Simulation summary

According to r2SCAN meta-GGA, Cu2CdIn2Se5 (space group C2221) has a G of 21 GPa and a modulus of elasticity of 57 GPa. According to RPBE, a (011) slab of In3PS2 (space group Immm) has a RPBE-calculated adsorption energy E_ads for CO of -0.02 eV. According to r2SCAN meta-GGA, Zn2SnGeP4 (space group I-4) has a formation energy of -0.3 eV/atom. Experimentally, GeTe (R3m) has an optical gap of 0.5 eV. According to QSGW with the vertex, α-germanium monotelluride (space group R3m) has a fundamental gap from vertex-corrected quasiparticle self-consistent GW of 0.76 eV and a minimum vertical gap Eg,dir at the vertex-corrected QSGW level of 1.11 eV. At the r2SCAN+rVV10 level, Sc2MoO6 (space group P42/mnm) shows a crystallographic density Dx of 4.48 g/cm^3, a formation energy ΔEcp relative to the most competing phases of 24 meV atom⁻¹ and a crystal binding energy relative to isolated atoms of 6.61 eV/atom. According to r2SCAN meta-GGA, HfTi5C5 (space group C2/m) has a G of 163 GPa and a modulus of elasticity of 393 GPa. At the r2SCAN meta-GGA level, a (112) slab of WNi6Al (space group P4/mmm) (remark: on (112), S next to Ni and W, H to Ni) shows a H2S dissociated-state energy with the fragments next to each other (r2SCAN meta-GGA) of -3.28 eV. At the r2SCAN meta-GGA level, Rh5Ge3 (space group Pbam) shows a formation energy of -0.5 eV/atom. According to G0W0 with the Bethe-Salpeter equation (from r2SCAN), SrAlTaO5 (space group C2/c) has a G0W0-BSE energy of the first direct exciton of 5.26 eV and a calculated Eb of the optical-gap exciton of 1.20 eV. According to r2SCAN meta-GGA, NbMnP (space group Pnma) has a G of 119 GPa and a modulus of elasticity of 294 GPa. At the r2SCAN+rVV10 level, K2Sr(SeO4)2 (space group R-3m) shows a magnetization M of 0.0 μB per atom. According to r2SCAN meta-GGA, Ti8ON4 (space group R-3m) has a formation energy of -1.7 eV/atom. At the r2SCAN+rVV10 level, CaZnSi (space group P63/mmc) shows a degree of elongation of the equilibrium particle shape of 1, a Wulff shape flatness of 1.12, a proportion of the equilibrium particle surface occupied by the dominant facet type of 26 %, a Wulff-shape surface energy Σγ_hkl A_hkl/ΣA_hkl of 1.228 J/m², an E_form (5 nm NP) of -0.334 eV/atom and a sphericity of the Wulff shape of 0.97. According to r2SCAN meta-GGA, Ru5ZnGe4 (space group P4/mmm) has a formation energy of -0.2 eV/atom. According to r2SCAN meta-GGA, Li2SnTeO6 (space group Pnn2) has a hole polaron level depth (ε_pol − E_VBM) of 2.12 eV and a STH binding energy of 0.77 eV. According to r2SCAN-L, MoSi2-type OsAl2 has a formation energy of -0.6 eV/atom. According to r2SCANh, Ag16Cu8AsP7S32 (space group I-4) has a formation energy of -0.3 eV/atom. At the r2SCAN meta-GGA level, NaPd3B (space group P6/mmm) shows an atomic volume of 15 Å³/atom. Experiment gives Ni3Al (Pm-3m) a formation enthalpy of -150.8 kJ/mol (298 K). At the r2SCAN+rVV10 level, L12 trinickel aluminide shows a formation energy of -0.4 eV/atom. According to HSE06 hybrid DFT, MgCd3Te4 (space group Amm2) has a calculated minimum vertical gap between the valence and conduction bands of 1.86 eV and a calculated fundamental gap including spin–orbit effects of 1.57 eV. At the r2SCAN+U level, Li5Ni3Ti2O10 (space group P-1) shows a crystallographic density Dx of 4.40 g/cm^3 and a formation energy ΔEcp relative to the most competing phases of 18 meV atom⁻¹. According to an optimally tuned hybrid (PBE-based), Ag2MgSiS4 (space group Pc) has a tuned amount of Fock exchange in the short range of 32.3 % and a WF spread Ω for the orbital used to tune the hybrid of 2.05 Å². According to r2SCAN meta-GGA, La2RhAl4Ge2 (space group I4/mmm) has a G of 54 GPa and a modulus of elasticity of 133 GPa. As measured, Nd3Te4 (I-43d) has a volume of 29.95 Å³/atom (diffraction). At the r2SCAN meta-GGA level, Nd3Te4 (space group I-43d) shows an atomic volume of 31 Å³/atom. At the BEEF-vdW, on RPBE's structures level, a (102) slab of HfTiGe4 (space group Amm2) shows a H adsorption energy (BEEF-vdW) of -0.03 eV. At the HSE06 hybrid DFT level, BaErAuTe3 (space group Cmcm) (remark: 4f levels left out) shows a calculated minimum vertical gap between the valence and conduction bands of 1.45 eV. At the OFR2 level, tetrapalladium sulfide (space group P-421c) shows a calculated energy band gap of 0.0 eV. At the r2SCAN+rVV10 level, Hg2CdS3 (space group Cc) shows a crystallographic density Dx of 6.64 g/cm^3, a formation energy ΔEcp relative to the most competing phases of 32 meV atom⁻¹ and a crystal binding energy relative to isolated atoms of 2.40 eV/atom. At the r2SCAN meta-GGA level, RhPd7 (space group R-3m) shows a formation energy of 0.0 eV/atom. According to r2SCAN+rVV10, Ca3Cu2Ge3O12 (space group Ia-3d) has an atomic volume of 11 Å³/atom. At the the study of adsorption in HSE06 (starting from r2SCAN's structures) level, a (110) slab of 3C-silicon carbide (space group F-43m) (slab: large) shows a HSE06 ΔE_ads(O) of 0.98 eV, a HSE06 ΔE_ads(S) of -1.10 eV and a HSE06 adsorption energy of O relative to that of S of 2.076 eV. At the r2SCAN meta-GGA level, a (10-10) slab of LiGaGe (space group P63mc) shows an E_vac − EF of 3.0 eV.